HSE03 gives PtPdSe4 in P21/c (at 2 GPa) a calculated Eg of 0.00 eV. r2SCAN predicts that ZrTiO4 in #115 (under 10 GPa) has a volumetric strain of -4.810 %. rev-vdW-DF2 gives Ge2InGaTe5 in #156 a V/N of 28.3 Å^3/atom. r2SCAN gives Ga2ScN3 in #186 an orientationally averaged electronic relative permittivity εr,∞ of 5.948, a static refractive index n(0) averaged over directions of 2.439 and a refractive index difference ne − no of -0.023. PET-OMat-S (machine-learned potential) predicts that Ac2ZnHg in #225 has a Voigt–Reuss–Hill shear modulus of 14.85 GPa, an isotropic Young's modulus in the Voigt–Reuss–Hill (VRH) scheme of 39.70 GPa, an elastic constant C11 of 51.47 GPa, an elastic constant C12 of 35.23 GPa, an elastic constant C44 of 22.22 GPa and a polycrystalline Poisson's ratio ν (Hill average) of 0.337. r²SCAN+D3(BJ)-ATM gives CdCl2 in #166 an elastic constant C33 of 20.67 GPa, an elastic constant C44 of 6.05 GPa and a polycrystalline Poisson's ratio ν (Hill average) of 0.286. PBEsol predicts that a freestanding sheet of NbRhS4 has a VBM depth below vacuum of 5.80 eV. PET-OMat-S (machine-learned potential) predicts that MoSiC2 in #186 has a Voigt–Reuss–Hill shear modulus of 74.16 GPa, an isotropic Young's modulus in the Voigt–Reuss–Hill (VRH) scheme of 197.9 GPa, an elastic constant C11 of 301.2 GPa, an elastic constant C12 of 161.6 GPa, an elastic constant C13 of 114.2 GPa and an elastic constant C33 of 415.1 GPa. PBE0 predicts that SrMnSb2 in #119 (under 8 GPa) has a maximum local spin moment of 4.192 μ_B. When SrMnSb2 (orthorhombic Pnma) at ambient pressure is measured, the ordered moment is 3.8 μB (for Mn, neutron diffraction). r²SCAN+D3(BJ) gives hexagonal La2O3 in #164 (remark: doubtful) a directional harmonic mean hole mass ⟨1/mh*⟩⁻¹ of 1.764 m_0. PBEsol predicts that α-quartz GeO2 (remark: doubtful: it includes the strain energy of another functional's geometry) has a ΔEf of -1.63 eV/atom. Measurements on it find a formation enthalpy of -550 kJ/mol (298 K, thermochemical tables). PBE+D3(BJ) gives CaB2I8 in P-3m1 a V/N of 41.5 Å^3/atom. LDA predicts that L12 Fe3Ga in #221 (uniaxial strain ∥ [001]: +1.5%) has an average DOS within approximately ±0.2 eV of the Fermi level of 0.642 states/eV per atom, a ⟨vF⟩ of 2.554 10⁵ m/s, an electron spin polarization in an energy window around EF of 1.25 % and a maximum local spin moment of 2.210 μ_B. Measurements on unstrained Fe3Ga (Fm-3m) find an ordered moment of 1.7 μB (for Fe). PBEsol gives Be in #194 ((0001) biaxial strain, ε∥ = +1.6%, ε⊥ = 0) an average DOS within approximately ±0.2 eV of the Fermi level of 0.070 states/eV per atom, a strain energy per atom of 3.311 meV/atom and a mean in-plane normal stress in the tension-positive convention of 5.164 GPa. LDA predicts that MgPt3N3F3 in #6 has a V/N of 12.8 Å^3/atom. PBEsol gives a freestanding sheet of CrBi2S2Te2 (both in-plane lattice constants changed by +4.5%) a magnetic moment per atom of 0.57 Bohr magnetons per atom. PBE predicts that La3GdPt4Bi4 in #215 (uniaxial strain ∥ [001]: +0.75%) has a V/N of 27.8 Å^3/atom. PBEsol predicts that Cs2CuInCl6 in #225 has a DOS at EF of 0.094 states/eV per atom. HSE06@PBE predicts that CuAu-ordered AlGaAs2 has a calculated Eg^dir of 1.554 eV. PET-OMAD-S (machine-learned potential) predicts that Ca5Cl2Br8 in #85 has a V/N of 26.5 Å^3/atom. PBE gives Pr3CoGe3 in #12 a cell length a of 11.22 Å, a lattice constant b of 4.354 Å, a unit cell dimension c of 14.30 Å and a cell angle beta (conventional cell) of 111.1 deg. EAM (force field) predicts that Mo6Cu7 in #166 (remark: without LO-TO splitting) has a highest optical phonon frequency at Γ of 349 1/cm. PBEsol predicts that Al2AsSb in #8 (ordering with Cm symmetry, 50% of pairs unlike) has a me* of 0.10 m_0. LAK gives Cs2Pb2Br3I3 in #65 a me* of 0.19 m_0. revPBE+D3(BJ) gives sphalerite ZnTe ((001)-plane biaxial strain: +2.4%) a strain energy per atom of 5.344 meV/atom and a mean in-plane normal stress in the tension-positive convention of 1.350 GPa. PBE predicts that Hf2GeSiTe2 in #115 ((001)-plane biaxial strain: +3%) has a calculated Eg of 0.00 eV. PBE gives Hf4Zr2C3N3 in #8 ((010) biaxial strain, ε∥ = +2.4%, ε⊥ = 0) a mean nearest-neighbor separation of 2.307 Å, a minimum distance from Zr to its nearest neighbors of 2.314 Å and a longest Zr bond length in the first coordination shell of 2.450 Å. r2SCAN predicts that rutile MgF2 (under 5 GPa) has a volumetric strain of -4.072 %. PBE+U gives La4CdOS6 in #186 a calculated Eg^dir of 2.400 eV. HSE06 gives a freestanding sheet of WS2 (both in-plane lattice constants changed by +1.2%) an EA of 3.82 eV. PBEsol predicts that willemite-II Si3N4 has a cell length a of 6.457 Å, a mass density of 3.462 g/cm^3 and a mean nearest-neighbor separation of 1.748 Å. As measured, Si3N4 (amorphous) has a density of 3.1 g/cm³. PBE0 predicts that In5AlP2As4 in #6 has a calculated Eg of 1.48 eV.